Simulation summary

MgHgZn2Te4 (Cm) by PET-OMat-S (machine-learned potential) -> Hill-averaged shear modulus GH 16.57 GPa, modulus of elasticity (Hill average) 43.31 GPa, isotropic Poisson ratio (VRH) 0.307, polycrystalline longitudinal elastic wave velocity vl 3.280 km/s, S-wave velocity of the polycrystalline material 1.732 km/s, ΘD (elastic) 180.6 K
In4SbBi3 (Pmma) by DFT (PBE) -> cell volume per atom 31 Å³/atom
Tc2Al (I4/mmm) by DFT (PBEsol) -> ρ_calc 8.966 g/cm3, average nearest-neighbour interatomic distance 2.600 Å, length of lattice vector a 2.952 Å, lattice constant c 9.470 Å, mean distance between the technetium site and the 14 closest atoms 2.787 Å [measured: density = 8.895 g/cm³ (X-ray), a = 2.977, c = 9.476 Å (MoSi2 type)]
perovskite CsCaF3 by DFT (PBEsol) -> lowest zone-centre optic mode frequency (negative when imaginary) 85.85 cm-1, direction-averaged optical dielectric constant 2.398, orientationally averaged refractive index in the long-wavelength limit 1.549, signed birefringence (nε − nω) 0.000
Ag5In4Sn (Cm), +1% biaxial strain in the (010) plane by r2SCAN meta-GGA -> maximum distance from In to its first-shell neighbors 3.849 Å, εzz (z normal to the (010) plane) -1.005 %
HfSiC2 (P63mc) by r2SCAN meta-GGA -> cell volume per atom 13 Å³/atom
MgBa2TeO6 (Fm-3m) by LAK -> cell volume per atom 14 Å³/atom
VFeNiSi (I-4m2), under 8 GPa by DFT (PBE) -> magnetization M 0.0 μB per atom
CdZnSnO4 (Pmc2_1), under 4 GPa by DFT (PBE) -> length of lattice vector a 3.160 Å, b-axis lattice constant 5.361 Å, lattice constant c 9.962 Å, ρ_calc 7.093 g/cm3, average nearest-neighbour interatomic distance 2.083 Å, shortest Cd–neighbor distance in the first coordination shell 2.189 Å
HfTi7N8 (P2/m) by DFT (PBEsol) -> heat of formation -1.9 eV atom⁻¹
Ga3AlN4 (P3m1) by DFT (PBE) (remark: without LO-TO splitting) -> maximum zone-center phonon frequency (no LO-TO splitting) 740 cm-1
ZrGeO4 (I-4m2) by r2SCAN meta-GGA (remark: without LO-TO splitting) -> maximum zone-center phonon frequency (no LO-TO splitting) 735 cm-1 [measured: ZrGeO4 (I41/a): highest zone-centre phonon = 802 cm⁻¹ (powder, Raman spectroscopy)]